1. Li3La2Ni2 (space group Cmmm, No. 65): DFT (r2SCAN) bulk modulus 27 GPa
2. InTa2Se4 (space group Imm2, No. 44): r2SCAN+rVV10 bulk modulus 49 GPa
3. Ba2GeS4 (space group Pnma): DFT (r2SCAN) bulk modulus 35 GPa
4. ordered Mg0.75Zn0.25S (space group P-43m, No. 215): DFT (r2SCAN) bulk modulus 64 GPa
5. Ti6CSe2 (space group C2/m): DFT (r2SCAN) bulk modulus 147 GPa
6. BaGe2O5 (space group C2/c, No. 15): DFT (r2SCAN) bulk modulus 46 GPa
7. PaTaO5 (space group C2/c, No. 15): r2SCAN+rVV10 bulk modulus 210 GPa
8. MnNi5 (space group Cmmm, No. 65): DFT (r2SCAN) bulk modulus 197 GPa
9. Sr7Pb3N2 (space group Cmmm, No. 65): DFT (r2SCAN) bulk modulus 39 GPa
10. PbLu2Te4 (space group P2/m, No. 10): r2SCAN+rVV10 bulk modulus 39 GPa
11. ZrTi3Ge2 (space group I4mm): DFT (r2SCAN) bulk modulus 130 GPa
12. Sc4Zn (space group I4/mmm, No. 139): DFT (PBEsol) bulk modulus 60 GPa
13. NpRu6Al5 (space group C2/m, No. 12): DFT (r2SCAN) bulk modulus 212 GPa
14. Lu2RuCu3Si4 (space group P-4m2, No. 115): DFT (r2SCAN) bulk modulus 140 GPa
15. Tb4Ni3Rh (space group Pmm2, No. 25): DFT (r2SCAN) bulk modulus 82 GPa
16. Ba2PtAl (space group Amm2, No. 38): DFT (r2SCAN) bulk modulus 32 GPa
17. ZrNiB4 (space group Cmmm): DFT (r2SCAN) bulk modulus 248 GPa
18. CrAs (space group P63/mmc, No. 194): DFT (r2SCAN) bulk modulus 103 GPa
19. B2 NiAl: DFT (r2SCAN) bulk modulus 178 GPa; vs observed: bulk modulus = 158 GPa
20. orthorhombic Cr3C2: DFT (r2SCAN) bulk modulus 233 GPa; vs observed: bulk modulus = 319 GPa (polycrystal, ultrasonic interferometry)
21. Fe2Be (space group I4/mcm): DFT (r2SCAN) bulk modulus 154 GPa
22. Ti4SiN2 (space group Cmcm, No. 63): DFT (PBEsol) bulk modulus 209 GPa
23. V6AuGa (space group Pm-3, No. 200): DFT (r2SCAN) bulk modulus 148 GPa
24. LaAg2Al3 (space group P6/mmm, No. 191): DFT (r2SCAN) bulk modulus 90 GPa
25. Sc5Si4 (space group Cmce): DFT (r2SCAN) bulk modulus 92 GPa
26. Y5Ge4 (space group Cmce): DFT (r2SCAN) bulk modulus 75 GPa
27. TaPd9Sn2 (space group P4/mmm, No. 123): DFT (r2SCAN) bulk modulus 177 GPa
28. Ba3Lu4O9 (space group R3, No. 146): r2SCAN+rVV10 bulk modulus 124 GPa
29. ZrAuIn (space group F-43m, No. 216): DFT (r2SCAN) bulk modulus 119 GPa
30. Zr3Ta2C5 (space group C2/m): DFT (r2SCAN) bulk modulus 272 GPa
31. HfZr4O (space group C2/c, No. 15): DFT (r2SCAN) bulk modulus 124 GPa
32. BiRu2O6 (space group P-31m, No. 162): DFT (r2SCAN) bulk modulus 145 GPa